DFT results

Crystal  Space group  Case  Functional  Remark  Cell volume per atom [A^3/atom]  expt.
MgZn₃S₂Se₂  Fmm2  -  PET-OMAD-S (machine-learned potential)  -  21.6  -
Cs₂FeBrF₆  I4/mmm  -1.2% uniaxial deformation along [110]  LDA+U  -  18.1  -
Cs2HgSe2  C2/m  -  PBEsol  -  42.1  Cs2HgSe2 (Pbam): volume = 39.83 Å³/atom (100 K, diffraction)
SiN2  Pa-3  -1.2% uniaxial strain along [001]  PET-OMat-S (machine-learned potential)  -  7.4  -
NaHgF3  R3c  -  LDA  doubtful: it relaxed to a cell whose proportions differ from the given one's by over 8%  13.2  -
VSn₂TaTe₇Se  Pm  P = 8 GPa  r2SCAN+rVV10  -  24.9  -
Y₃Ni₄Sn₄  Immm  -  PBEsol  -  19.1  -
MgIn₂N  P6₃/mmc  -  SevenNet-0 (machine-learned potential)  -  19.9  -
Ru2Co3Si10  R-3m  -  AM05  -  13.4  -
Co₅Ni₃Pt₂  Amm2  -  r2SCAN  -  11.8  -
rock-salt YSe  Fm-3m  -  BLYP  -  25.3  volume = 23.19 Å³/atom (diffraction)
IrCoNi₄Al₆  I4mm  -  optB88-vdW  -  12.3  -